Calculated properties

F₄Rb₂Ta (Fmmm, #69) by DFT-r2SCAN → DOS near EF (about ±0.4 eV) 0.764 states/eV per atom
Zr6NiGa2 (P-62m) by DFT-HSE06 (remark: without LO-TO splitting) → maximum zone-center phonon frequency (no LO-TO splitting) 222 1/cm
ZnIn2Se4 (P-42m), +1% biaxial strain in the (001) plane by optB88-vdW+U → V/N 27.8 Å³ per atom; vs observed: unstrained ZnIn2Se4 (I-4): volume 26.60 Å³/atom (diffraction)
P₂SeY₃ (Immm, #71) by DFT-r2SCAN → formation energy -2.03 eV/atom
γ′-Ni3Al (Pm-3m), +3.6% biaxial strain in the (110) plane by SOGGA → V/N 11.4 Å³ per atom
In5SnBi2SbTe (P1) by DFT-PBEsol → V/N 36.4 Å³ per atom
W2CoRu5 (I4/mmm) by DFT-PBEsol → V/N 13.5 Å³ per atom
spinel O₄SnZn₂ (Fd-3m, #227) by DFT-PBEsol → V/N 11.6 Å³ per atom
Cl₆In₂PbSr (R3, #146) by DFT-r2SCAN → softest optical mode frequency at q = 0 (negative if unstable) 33.58 1/cm, average high-frequency dielectric constant 3.433, long-wavelength refractive index n∞ averaged over polarisation directions 1.853, signed birefringence (nε − nω) -0.025
CdGa₂Se₂Te₂ (C2, #5) by DFT-r2SCAN → V/N 29.4 Å³ per atom
Pb₄Se₅TeZn₂ (P-3m1, #164) by DFT-PBEsol → formation energy -0.43 eV/atom
GaPS₂SeTe (P1, #1) by PET-OMAD-S (machine-learned potential) → formation energy -0.26 eV/atom
LuAl2Si2 (P-3m1), +1.6% biaxial strain in the (0001) plane by PET-OMat-S (machine-learned potential) (remark: without LO-TO splitting) → maximum zone-center phonon frequency (no LO-TO splitting) 354 1/cm
CGe₃Si₂ (Imm2, #44), -0.5% biaxial strain in the (001) plane by DFT-HSE06 → strain energy per atom 0.565 meV atom⁻¹, average in-plane normal stress (+ tensile, − compressive) -1.018 GPa
Ta6WPt (I4/mmm) by DFT-HSE06 → bulk modulus B 235 GPa
Ag₂PS₃ (Imm2, #44) by SG4 → V/N 20.4 Å³ per atom; vs observed: Ag2PS3 (P212121): volume 20.21 Å³/atom (diffraction)